Volume: theory against experiment

### CuAuF5 (P-1)
| source | value | notes |
|---|---|---|
| r2SCAN+U | 13.69 Å³/atom | calculated |
| PBE | 14.97 Å³/atom | calculated |
| r²SCAN | 13.68 Å³/atom | calculated |
| measured | 13.74 Å³/atom | diffraction |

### half-Heusler ZrNiSn (F-43m)
| source | value | notes |
|---|---|---|
| HSE06 | 18.87 Å³/atom | calculated |
| PET-MAD-S 1.6 (machine-learned potential) | 19.05 Å³/atom | calculated |
| PBEsol | 18.64 Å³/atom | calculated |
| LDA | 18.05 Å³/atom | calculated |
| PBE | 19.38 Å³/atom | calculated |
| measured | 19.04 Å³/atom | diffraction |
| measured | 18.91 Å³/atom | diffraction |

### Fe2P (P-62m)
| source | value | notes |
|---|---|---|
| LDA | 10.17 Å³/atom | calculated |
| PBEsol | 10.54 Å³/atom | calculated |
| HSE06 | 12.67 Å³/atom | calculated |
| PBE | 11.1 Å³/atom | calculated |
| PBE0 | 12.63 Å³/atom | calculated |
| measured | 11.42 Å³/atom | 85 K, diffraction |
| measured | 10.77 Å³/atom | diffraction |

### EuSnP (P4/nmm)
| source | value | notes |
|---|---|---|
| r2SCAN+rVV10 | 26.02 Å³/atom | calculated |
| r²SCAN | 26.51 Å³/atom | calculated |
| measured | 26.73 Å³/atom | diffraction |

### (CH6N3)(BF4) (R3m)
| source | value | notes |
|---|---|---|
| HSE06+D3 | 8.981 Å³/atom | calculated |
| rVV10 | 8.947 Å³/atom | calculated |
| PET-OMat-S+D3(BJ) (machine-learned potential) | 9.337 Å³/atom | calculated |
| PBEsol+D3(BJ) | 8.395 Å³/atom | calculated |
| r2SCAN+rVV10 | 8.6 Å³/atom | calculated |
| measured | 9.73 Å³/atom | diffraction |

### K2Mo2O7 (P-1)
| source | value | notes |
|---|---|---|
| PBEsol | 15.83 Å³/atom | calculated |
| HSE06 | 16.53 Å³/atom | calculated |
| PBE0 | 16.5 Å³/atom | calculated |
| LDA | 14.6 Å³/atom | calculated |
| r²SCAN | 15.99 Å³/atom | calculated |
| measured | 15.79 Å³/atom | diffraction |

### alpha-La2S3
| source | value | notes |
|---|---|---|
| r²SCAN | 25.27 Å³/atom | calculated |
| PBEsol | 24.11 Å³/atom | calculated |
| LDA | 23.57 Å³/atom | calculated |
| HSE06 | 24.99 Å³/atom | calculated |
| PBE | 25.22 Å³/atom | calculated |
| measured | 25.78 Å³/atom | diffraction |

### (N2H6)Br2·2H2O (P21/c)
| source | value | notes |
|---|---|---|
| r2SCAN+rVV10 | 10.22 Å³/atom | calculated |
| measured | 10.50 Å³/atom | 223 K, diffraction |

### C18H20N2O6S2 (C2)
| source | value | notes |
|---|---|---|
| r2SCAN+rVV10 | 9.4 Å³/atom | calculated |
| measured | 10.24 Å³/atom | 293 K, diffraction |

### La2Mo2O7 (Pnnm)
| source | value | notes |
|---|---|---|
| r2SCAN+U | 13.39 Å³/atom | calculated |
| measured | 13.05 Å³/atom | diffraction |

### litharge (PbO)
| source | value | notes |
|---|---|---|
| PET-MAD-S 1.6+D3(BJ) (machine-learned potential) | 20.75 Å³/atom | calculated |
| MACE-MPA-0+D3(BJ) (machine-learned potential) | 20.93 Å³/atom | calculated |
| vdW-DF-C09 | 19.68 Å³/atom | calculated |
| optB86b-vdW | 20.34 Å³/atom | calculated |
| LDA | 18.89 Å³/atom | calculated |
| measured | 19.67 Å³/atom | 182 K, diffraction |
| measured | 19.88 Å³/atom | 300 K, diffraction |

### ThAu2In (Fm-3m)
| source | value | notes |
|---|---|---|
| PBE | 23.18 Å³/atom | calculated |
| PBEsol | 22.11 Å³/atom | calculated |
| r²SCAN | 22.8 Å³/atom | calculated |
| PET-OMat-S (machine-learned potential) | 23.14 Å³/atom | calculated |
| r2SCAN+rVV10 | 22.45 Å³/atom | calculated |
| measured | 22.09 Å³/atom | diffraction |